Computed values

* YNiGe (Pnma): DFT (r2SCAN) formation energy per atom -0.83 eV atom⁻¹
* angelellite (Fe4O11As2): r2SCAN+U formation energy per atom -1.59 eV atom⁻¹
* NaCl-type BiEr: revTPSS formation energy per atom -0.88 eV atom⁻¹; vs experiment: formation enthalpy -180 kJ/mol (powder, 300 K, direct isoperibolic reaction calorimetry)
* CoTcZr2 (Fm-3m): DFT (r2SCAN) formation energy per atom -0.39 eV atom⁻¹